Calculated properties

Calculations on SnAs2 (Pbam) (temperature: 300, bands: hse06, carriers: electrons, doping: 19) with phonons at Γ and the response to a field (r2SCAN+rVV10) yield a static dielectric constant ε_s (AMSET input) of 15.9 and an effective polar-optical-phonon (POP) energy of 20 meV.
With r2SCAN, we obtain for ilmenite-type TiSnO3 (R-3) a modulus of rigidity (G) of 24 GPa and a Young's modulus (Y) of 57 GPa.
With r2SCAN, we obtain for LiCuO (I4/mmm) an E_f of -1.3 eV atom⁻¹. Experiment gives it a formation enthalpy of -391.1 kJ/mol (powder, 298 K, HCl solution calorimetry at room temperature).
Calculations on V2Fe6Co (I4/mmm) with r2SCAN yield a net magnetic moment μ of 1.5 Bohr magnetons per atom.
Calculations on PbBiFeTiO6 (Pc) with r2SCAN+U yield a computed E_g (direct) of 2.50 eV.
With G0W0@r2SCAN, we obtain for BeCP2 (I-42d) a computed lowest direct G₀W₀ quasiparticle gap including SOC of 2.34 eV and a computed offset of the smallest direct gap above the band gap in G0W0 with SOC of 0.20 eV.
With r2SCAN, we obtain for Y2BiO (P4/nmm) an E_f of -2.1 eV atom⁻¹.
With r2SCAN, we obtain for Hg2GeTe4 (I-4) a net magnetic moment μ of 0.0 Bohr magnetons per atom.
Calculations on CuPd4O5 (Cccm) with r2SCAN+U yield an E_f of -0.7 eV atom⁻¹.
With r2SCAN, we obtain for Co2Be9Al (P-4m2) (spin-orbit: if heavy) a lowest principal value of ρ_e-ph at room temperature from r2SCAN with any correction for spin-orbit interaction of 16.53 μΩ cm, a resistivity anisotropy ρ_max/ρ_min (r2SCAN, with any spin-orbit correction) of 1.19, a Ziman resistivity ρ_e-ph at T = 77 K (r²SCAN plus SOC correction, if any) of 0.71 μΩ cm, a temperature coefficient of resistivity (TCR) due to electron-phonon scattering at room temperature of 0.515 % per K, an electron Drude lifetime τ_D at room temperature from r2SCAN, with spin–orbit correction if any of 22.2 fs and a Drude plasma frequency from r2SCAN, SOC-corrected where applicable of 3.55 eV.
With r2SCAN, we obtain for Be6SiO8 (I-42m) a bulk modulus B of 195 GPa.
With Boltzmann equation in PET-MAD, on a structure that the potential relaxed and DFT didn't, we obtain for pucherite (BiVO4) (temperature: 300) an average lattice thermal conductivity at room temperature from the Boltzmann transport equation with a machine-learned potential of 1.45 W/m·K, a highest principal lattice thermal conductivity at room temperature from the Peierls–Boltzmann equation with a machine-learned force field of 1.76 W/m·K, a κ_L along the lowest-κ direction at room temperature (MLIP, BTE) of 0.93 W/m·K, a MLIP-based Boltzmann-transport lattice thermal conductivity anisotropy (highest/lowest direction) at room temperature of 1.88, an average lattice thermal conductivity without isotope scattering at room temperature from the Boltzmann transport equation with a machine-learned interatomic potential of 1.45 W/m·K and an avg. phonon linewidth/frequency (300 K, BTE, ML potential) of 5.63 %. In the lab, BiVO4 (C2/c) shows a thermal conductivity of 1.74 W/(m K) (polycrystal, 96% dense, 295 K, laser flash diffusivity with DSC heat capacity).
With r2SCAN, we obtain for CoSbSe (P2_13) a modulus of rigidity (G) of 85 GPa and a Young's modulus (Y) of 202 GPa.
Calculations on the (111) surface of TiOsIr2 (P4/mmm) with r2SCAN yield a surface formation energy of 2.6 J m-2.
Calculations on HfTi3Ir4GeSb3 (P-4m2) with r2SCAN yield a phonon-limited resistivity at room temperature along the most conductive direction (r2SCAN) of 183.80 μΩ cm, a ρ_max/ρ_min over crystal directions in r2SCAN of 1.52, a ρ_ph(77 K) from Ziman's formula with r2SCAN of 29.36 μΩ cm, a phonon-limited (1/ρ)(dρ/dT) at room temperature from r2SCAN of 0.369 % per K, a τ_Drude (300 K, r2SCAN) of 7.0 fs and an intraband plasma energy at the r2SCAN level of 1.84 eV.
Calculations on Ni3Be2Si2 (R-3m) with r2SCAN yield an electrical resistivity at 300 K of 7 μΩ cm.